DFT results

[DFT-PBE] MoO6Te, two-dimensional crystal: mean distance to the nearest neighbour = 1.844 Å, height between the outermost atoms = 6.901 Å, lattice constant a = 3.725 Å, lattice constant b = 3.762 Å, mean distance from the Te site to its 5 nearest neighbours = 1.955 Å
[SevenNet-l3i5 (machine-learned potential)] SrHfI2 in P-3m1: volume = 29.5 Å³ per atom
[PBE+D3(BJ)] As2Te3 (arsenic tritelluride) in C2/m, No. 12: density = 6.444 g/cm³, mean distance to the nearest neighbour = 2.746 Å, lattice constant a = 14.08 Å, lattice constant b = 4.034 Å, lattice constant c = 9.726 Å, β of the conventional cell = 96.22 °; vs experiment: density 6.25 g/cm³ (monoclinic), a = 14.342, b = 4.016, c = 9.89 Å (300 K, powder X-ray diffraction, on the paper's own axes)
[DFT (r2SCAN)] ordered TiSe0.5S0.5 in Imm2, No. 44: volume = 16.0 Å³ per atom
[optB88-vdW] H8K2SiZn in P3m1, No. 156 (remark: doubtful: it includes the strain energy of another functional's geometry): formation energy = -0.06 eV per atom
[WC] tetragonal titanium dihydride, (110)-plane biaxial strain: -0.5%: density of states within about 0.2 eV of the Fermi level = 0.358 states/eV per atom, mean Fermi velocity = 2.512 10⁵ m/s
[DFT-PBEsol] AlIn2O6Sc in R3, No. 146, uniaxial strain ∥ [0001]: -1%: lattice constant a = 5.277 Å, lattice constant c = 13.82 Å, density = 5.942 g/cm³, mean distance to the nearest neighbour = 1.981 Å, shortest distance from Sc to its first shell of neighbours = 2.038 Å, longest distance from Sc to its first shell of neighbours = 2.182 Å
[DFT-PBEsol] GeMoO4 in I-4m2, No. 119, pressurized to 6 GPa: volume = 11.4 Å³ per atom
[PBEsol+U] VO (vanadium monoxide) in I-4m2, No. 119: density of states within about 0.4 eV of the Fermi level = 0.709 states/eV per atom
[DFT (r2SCAN)] ordered Sn0.5Si0.5O2 in Pmma, No. 51, pressurized to 3 GPa (remark: doubtful): hole mass (harmonic mean over directions) = 1.596 m_e
[SevenNet-0 (machine-learned potential)] ordered Sn0.5Ge0.25Si0.25S2 in Pmmm, No. 47 (remark: doubtful: it relaxed to a cell whose proportions differ from the given one's by over 8%): formation energy = -0.15 eV per atom
[DFT-PBE] B2CoFe in P2_1/m, No. 11, uniaxial strain ∥ [100]: +2%: magnetic moment = 0.26 μB per atom
[PET-OMat-S (machine-learned potential)] Pb2BiVO6 in P4/mmm (remark: not the ground state): volume = 14.7 Å³ per atom; vs experiment: Pb2BiVO6 (Pc): volume 16.36 Å³/atom (diffraction)
[r2SCAN+rVV10] GaGeSbTe4 in I-4m2, No. 119 (remark: doubtful: it includes the strain energy of another functional's geometry): formation energy = -0.01 eV per atom
[DFT (LDA)] Fe2PtNi in Pmm2: density of states within about 0.2 eV of the Fermi level = 0.904 states/eV per atom, mean Fermi velocity = 2.855 10⁵ m/s, spin polarisation near the Fermi level = -31.37 %, largest spin moment on one atom = 2.587 μB
[DFT (LDA)] YAs in Fm-3m, on the lattice of YSb: density of states within about 0.2 eV of the Fermi level = 0.096 states/eV per atom
[rVV10] O2SnSr in P4mm, No. 99: density = 5.573 g/cm³, mean distance to the nearest neighbour = 2.304 Å, lattice constant a = 4.207 Å, lattice constant c = 4.013 Å, mean distance from the Sr site to its 4 nearest neighbours = 2.483 Å
[PET-OMat-S (machine-learned potential)] CuNi2Sn in F-43m, No. 216, pressurized to 2 GPa: volume = 13.2 Å³ per atom; vs experiment: CuNi2Sn (Fm-3m) at ambient pressure: volume 13.05 Å³/atom (diffraction)
[PET-OMat-S (machine-learned potential)] FePt (iron platinum) in Pm-3m, No. 221, keeping the FeCo lattice (remark: without LO-TO splitting): highest zone-center phonon = 305 cm⁻¹
[rVV10+U] Al2O6TiY in I-42m, No. 121, keeping the YLuAl2O6 lattice: largest spin moment on one atom = 0.781 μB
[DFT-PBE] R8 Si in R-3, +2% biaxial strain in the (0001) plane, other dimensions held: calculated band gap = 0.00 eV; vs experiment: unstrained Si (phase not stated): band gap 1.12 eV (indirect, intrinsic)
[MACE-MPA-0 (machine-learned potential)] CoNi3Si8 in Pmmm, +3.6% uniaxial strain along [001]: volume = 13.5 Å³ per atom
[DFT-PBEsol] hcp vanadium in P6_3/mmc, No. 194: volume = 13.4 Å³ per atom; vs experiment: V (Im-3m): volume 13.83 Å³/atom (298 K, diffraction)
[AM05] ordered Hf0.75Ti0.25N in Pm-3m, No. 221, under uniaxial strain of +1.5% in the [111] direction, other dimensions fixed: density of states within about 0.2 eV of the Fermi level = 0.390 states/eV per atom
[PET-MAD-S 1.6+D3(BJ) (machine-learned potential)] ordered Cd0.5Hg0.5Se0.25Te0.75 in Cm, No. 8, applied [100]–[010] shear of +1.12%: energy relative to the unstrained cell = 0.138 meV/atom, shear stress = 0.113 GPa
[LAK] CaCl2-type vanadium dioxide in Pnnm, No. 58 (remark: doubtful: it includes the strain energy of another functional's geometry): formation energy = -2.74 eV per atom; vs experiment: V2O4 (P21/c): formation enthalpy -342 kcal/mol, or -2.47 eV/atom (298 K)
[SevenNet-l3i5 (machine-learned potential)] Ba2TiPbO6 in Fm-3m: shear modulus (Hill average) = 76.77 GPa, Young's modulus (Hill average) = 194.1 GPa, Poisson's ratio (Hill average) = 0.264, longitudinal speed of sound in a polycrystal = 5.831 km/s, transverse speed of sound in a polycrystal = 3.300 km/s, elastic Debye temperature = 445.6 K
[DFT-PBEsol] NiSe (nickel(II) selenide) in Cmcm, No. 63, keeping the VSe lattice: mean distance to the nearest neighbour = 2.478 Å, mean distance from the Ni site to its 6 nearest neighbours = 2.561 Å
[WC] WReS4, sheet: density of states within about 0.2 eV of the Fermi level = 0.476 states/eV per atom
[WC] WMoN in R3m, at 4.5 GPa: calculated band gap = 0.00 eV
[SevenNet-l3i5 (machine-learned potential)] Co8Fe2MnNi in Cmm2, No. 35, (001)-plane biaxial strain: -3.6%: energy relative to the unstrained cell = 12.42 meV/atom, mean in-plane stress, positive in tension = -5.332 GPa
[DFT-PBE] VSiC2 in P-4m2: lattice constant a = 3.130 Å, lattice constant c = 4.565 Å, density = 3.827 g/cm³, mean distance to the nearest neighbour = 1.923 Å